formula	space group	case	expt.	theory	remark	result
WGeSi(100) slab	#63	6.9 Å thick film	-	DFT-PBEsol	doubtful	DOS within ~0.2 eV of E_F 0.637 states/eV per atom
RuRh(11-20) slab	#187	5.4 Å thick film	-	RPBE	-	electron work function 4.4 eV
ZrTiVN₃(11-20) slab	#156	9.1 Å thick film	-	DFT-r2SCAN	-	electron affinity 2.8 eV
CdZn₂STe₂	#8	neutral V_S, supercell size: 36 atoms	-	HSE06@PBE	-	theoretical width of the largest electronic gap close to E_F 1.761 eV; theoretical gap between the highest occupied and lowest unoccupied levels 1.761 eV
Ba₂CaWO₆	#87	-	-	vdW-DF2	-	ΔE_f -3.3 eV per atom
otavite (CdCO₃)	-	-	a = 4.92, c = 16.296 Å (X-ray powder diffraction)	DFT-PBE	-	a-axis lattice constant 5.013 Å; length of lattice vector c 16.63 Å
PdNi₃(110) slab	#47	6.2 Å thick film	-	DFT (LDA)	doubtful: it includes the strain energy of another functional's geometry	γ_surf 2.4 J/m²
SnGeSi₂O₈	#12	neutral Ge_Si, supercell size: 36 atoms	-	HSE06@PBE	-	theoretical width of the largest electronic gap close to E_F 4.412 eV; theoretical gap between the highest occupied and lowest unoccupied levels 4.412 eV
W2S3Se	Cm	sheet, 3 layers	-	DFT-r2SCAN	-	theoretical band gap 1.0 eV
MgZn₄SSe₄	#160	Bi_Zn (site 2 of 4), 1-in-12 replacement	-	r²SCAN+D3(BJ)	doubtful: it includes the strain energy of another functional's geometry	ΔE_sub 2.5 eV
IrPtGeSi(010) slab	#11	5.4 Å thick film	-	DFT (LDA)	doubtful: it includes the strain energy of another functional's geometry	γ_surf 2.2 J/m²
Ga₈Se₅S₃	-	2D slab	-	MS2	-	theoretical band gap 2.5 eV
B20 PtAl	P213	-	formation enthalpy = -47.95 kcal/mol (298 K)	DFT-PBEsol	-	ΔE_f -1.1 eV per atom
NbP	#109	neutral V_Nb, in-plane strain: +1% biaxial, plane: (001), cell size: 36 atoms, μ_P at the P-rich limit	-	AM05	doubtful: it includes the strain energy of another functional's geometry	formation enthalpy 2.7 eV
Ca₂ZrHfO₆	#225	-	-	DFT-PBEsol	-	direction-averaged optical dielectric constant 4.581; directionally averaged long-wavelength refractive index 2.140; optical birefringence (extraordinary minus ordinary) 0.000
alpha-Bi(0001) slab	-	11.6 Å thick film	-	DFT (LDA)	doubtful	DOS within ~0.2 eV of E_F 0.090 states/eV per atom